[DFT (r2SCAN)] BaAl2SnO6 in P4/mmm: volume = 10.7 Å³ per atom
[DFT-PBEsol] beta-Y2Si2O7 in C2/m, -1.5% isotropic strain within the (001) plane: volume = 12.8 Å³ per atom [measured: unstrained Y2Si2O7 (C2/m): volume = 12.91 Å³/atom (100 K, diffraction)]
[MACE-MPA-0 (machine-learned potential)] CuAl in P4/mmm, +1.5% isotropic strain within the (001) plane: volume = 13.4 Å³ per atom [measured: unstrained CuAl (C2/m): volume = 14.03 Å³/atom (diffraction)]
[r2SCAN+D3(BJ)-ATM] SnTiTe4 in P2/m, +2% uniaxial deformation along [010]: volume = 30.8 Å³ per atom